At the PBE level, Gd3CeO4 [Amm2] shows a magnetic moment of 3.04 Bohr magnetons per atom.
According to r2SCAN+rVV10, Co4GeSi3 [Pm] has a magnetic moment of 0.23 Bohr magnetons per atom.
According to PBE, V5Mn2B7 [Cmmm] has a magnetic moment of 0.00 Bohr magnetons per atom.
According to r²SCAN, Ni2Mn5VO12 [C2/m] has a magnetic moment of 1.20 Bohr magnetons per atom.
At the LDA level, a sheet of GeCrTe3 (+1.6% biaxial strain in its plane) shows a magnetic moment of 0.60 Bohr magnetons per atom.
At the r²SCAN level, Na4CuCoF8 [I4/mcm] shows a magnetic moment of 0.00 Bohr magnetons per atom.
At the PBEsol level, Fe6GaSn [P4/mmm] (under +0.75% shear between [100] and [001]) shows a magnetic moment of 1.68 Bohr magnetons per atom.
According to optB88-vdW, GaFeO3 [R32] (remark: not the ground state) has a magnetic moment of 1.00 Bohr magnetons per atom. In the lab, GaFeO3 (orthorhombic Pc2_1n, Pna21) shows a saturation moment per atom of 0.09 μB (ceramic, 5 K, vibrating sample magnetometry).
According to PBEsol, Cr3FeAs4 [P2/m] has a magnetic moment of 1.00 Bohr magnetons per atom.
According to PBEsol, FeCo2Ni [P4/mmm] (-0.5% equibiaxial strain in (100)) has a magnetic moment of 1.57 Bohr magnetons per atom.
According to PBEsol, FeIrMn2 [Fm-3m] (-1% uniaxial strain along [001]) has a magnetic moment of 1.76 Bohr magnetons per atom.
According to r2SCAN+rVV10, WReSSe3 [P3m1] has a magnetic moment of 0.15 Bohr magnetons per atom.
According to PBE, Fe3PdPtNi [P3m1] has a magnetic moment of 1.59 Bohr magnetons per atom.
According to r²SCAN, K2Ti3VO9 [C2/m] has a magnetic moment of 0.07 Bohr magnetons per atom.
According to r²SCAN, CdCl2-type NiCl2 has a magnetic moment of 0.67 Bohr magnetons per atom.
According to PBE, KNaCr2F8 [Immm] has a magnetic moment of 0.50 Bohr magnetons per atom.
At the PBE level, Li3Ni3AgO8 [R-3m] (+3% equibiaxial strain in (0001)) shows a magnetic moment of 0.23 Bohr magnetons per atom.
At the PBE+U level, Mn3Al2VO8 [C2/m] shows a magnetic moment of 0.29 Bohr magnetons per atom.
At the WC level, Fe2PtNi [P2/m] (+1.5% [010] uniaxial strain) shows a magnetic moment of 1.65 Bohr magnetons per atom.
At the PBE level, a two-dimensional (2D) nanosheet of MnI2 (uniaxial strain ε_xx = -1%, x ∥ shortest lattice vector) shows a magnetic moment of 0.00 Bohr magnetons per atom.
At the LAK level, SbFeO2F2 [C2/c] (+2% equibiaxial strain in (100)) shows a magnetic moment of 0.00 Bohr magnetons per atom.
According to PBE, NiPt [R-3m] has a magnetic moment of 0.52 Bohr magnetons per atom. Experiment gives NiPt (disordered, Fm-3m) a saturation moment per atom of 0.25 μB (disordered, vibrating sample magnetometer).
At the PBE level, BaPbCrNbO6 [F-43m] shows a magnetic moment of 0.30 Bohr magnetons per atom.
According to optB86b-vdW, CoPtAl2 [P4/mmm] (+2% biaxial strain parallel to (001), zero out-of-plane strain) has a magnetic moment of 0.18 Bohr magnetons per atom.